Calculated properties

Crystal & Space group & Functional & Calculated energy gap [eV] & measured \\
\hline
LiAuS & Cmcm & HSE & 2.31 & - \\
AgSbTe2 & P3m1 & HSE & 0.71 & AgSbTe2 (alloy, Fm-3m): band gap = 0.38 eV (infrared diffuse reflectance edge) \\
Rb2KTiOF5 & I4 & HSE & 6.21 & - \\
KCuS & Pnma, No. 62 & HSE & 2.97 & - \\
Zn2NF & P2_12_12_1, No. 19 & HSE & 2.84 & Zn2NF (phase not stated): band gap = 2.8 eV \\
MgAu2SnSe4 & I-4 & r2SCAN+rVV10 & 0.00 & - \\
SbIO6 & R3, No. 146 & HSE & 3.95 & - \\
PbZrS3 & Pnma, No. 62 & HSE & 1.49 & - \\
SnO & Pmc2_1, No. 26 & HSE & 1.50 & SnO (P4/nmm): band gap = 0.7 eV \\
CsLuO2 & R-3m, No. 166 & HSE & 3.77 & - \\
Li2O & Fm-3m & HSE & 6.65 & band gap = 8.0 eV \\
CaBiS2I & C2/m, No. 12 & HSE & 2.41 & - \\
KLiBi2O4 & C2, No. 5 & HSE & 2.70 & - \\
RhO(OH) & Pmn2_1, No. 31 & HSE & 2.77 & - \\
cubic K2PtBr6 & Fm-3m & r²SCAN & 1.34 & - \\
ScGa3Al2 & P4mm, No. 99 & r²SCAN & 0.00 & - \\